How well do first-principles methods describe HoTl3 (Pm-3m)?

Volume
- calculated, PET-OMat-S (machine-learned potential): 27.03 Å³/atom
- calculated, GGA-PBE: 27.1 Å³/atom
- calculated, GGA-PBEsol: 25.93 Å³/atom
- calculated, r²SCAN: 26.11 Å³/atom
- measured: 25.40 Å³/atom (diffraction)

Lattice constant a
- calculated, GGA-PBEsol: 4.698 Å
- measured: 4.667 Å (ordered Cu3Au type)
- measured: 4.666 Å (diffraction)